According to MACE-MPA-0 (machine-learned potential), Zr₄Pd₅In [P4/mmm] (uniaxial strain ε = +1% along [110]) has a volume per atom of 19.0 Å³/atom.
According to r²SCAN, CaGe2O5 [P-1] (-0.75% biaxial strain in the (001) plane) has a volume per atom of 11.3 Å³/atom. Experiment gives unstrained CaGe2O5 (P-1) a volume of 11.35 Å³/atom (diffraction).
According to PET-OMAD-S (machine-learned potential), BaRu2Ge2 [Fddd] (+1.5% biaxial strain in the (010) plane) has a volume per atom of 21.3 Å³/atom.
At the r²SCAN level, MoAs2 [C2/m] (+1% biaxial strain in the (010) plane) shows a volume per atom of 17.2 Å³/atom. Experimentally, unstrained MoAs2 (C2) has a volume of 16.77 Å³/atom (diffraction).
According to GGA-PBEsol, V₇W₅ [Cmmm] has a volume per atom of 14.1 Å³/atom.
At the r²SCAN+D3(BJ) level, FeSCl₇ [P1] shows a volume per atom of 26.0 Å³/atom.
According to PET-OMat-S (machine-learned potential), ordered Mg₀.₂₅Hg₀.₅Zn₀.₂₅Te [Pmm2] (uniaxial strain ε = -3% along [001]) has a volume per atom of 34.1 Å³/atom.
According to GGA-PBEsol, LaSc₂Si₄ [Immm] (under biaxial strain of -1.5% in the (001) plane) has a volume per atom of 18.6 Å³/atom.
According to PET-OMat-S (machine-learned potential), Sn₂BiScSe₂S₃ [Cm] (under biaxial strain of +2.4% in the (001) plane) has a volume per atom of 28.5 Å³/atom.
According to r²SCAN, LaCoZn3 [Pm-3m] (remark: doubtful) has a volume per atom of 19.4 Å³/atom.
According to r²SCAN+D3(BJ), CS2 [P42/mnm] (at 2 GPa) has a volume per atom of 22.2 Å³/atom.
According to r²SCAN, Zr₄CuAl [P4/mmm] has a volume per atom of 20.0 Å³/atom.
According to N12, PtCo₃Ge₂ [P6̄m2] has a volume per atom of 12.3 Å³/atom.
According to SevenNet-l3i5+D3(BJ) (machine-learned potential), C₈H₂₀AsLiO₄ [C2/c] (at 9 GPa) (remark: doubtful: it relaxed to a cell whose proportions differ from the given one's by over 8%) has a volume per atom of 6.1 Å³/atom.
At the rev-vdW-DF2 level, TiSe₂ [R3̄m] (under biaxial strain of +2.4% in the (0001) plane) shows a volume per atom of 23.1 Å³/atom. Experiment gives unstrained TiSe2 (P-3m1) a volume of 21.80 Å³/atom (diffraction).
According to PET-MAD-S 1.6 (machine-learned potential), Cu₂ZnTiS₄ [I4̄] has a volume per atom of 18.8 Å³/atom.
According to r²SCAN+rVV10, Ru₂Pt₇ [P3̄1m] has a volume per atom of 14.7 Å³/atom.
At the PET-OMat-S (machine-learned potential) level, CoAg₇ [Fm3̄m] (remark: not the ground state) shows a volume per atom of 17.1 Å³/atom.
According to GGA-PBEsol, Ba₂HfNbO₆ [Fm3̄m] (under biaxial strain of +2% in the (111) plane) has a volume per atom of 14.2 Å³/atom.
According to r²SCAN, orthorhombic CaVO₃ [Pnma] (at 8 GPa) has a volume per atom of 10.3 Å³/atom.
According to r²SCAN, Cu₃AgTiTe₄ [I222] (under biaxial strain of -0.8% in the (001) plane) has a volume per atom of 24.8 Å³/atom.
According to GGA-PBEsol, RhPt₅Ni₄ [P4/mmm] has a volume per atom of 13.1 Å³/atom.
According to HSE06+D3(BJ), NbWSe4 [Pm] has a volume per atom of 19.4 Å³/atom.
According to SevenNet-l3i5+D3(BJ) (machine-learned potential), ordered SnS₀.₅Se₁.₅ [Cm] (Cm ordering, 46% unlike pairs) has a volume per atom of 30.7 Å³/atom.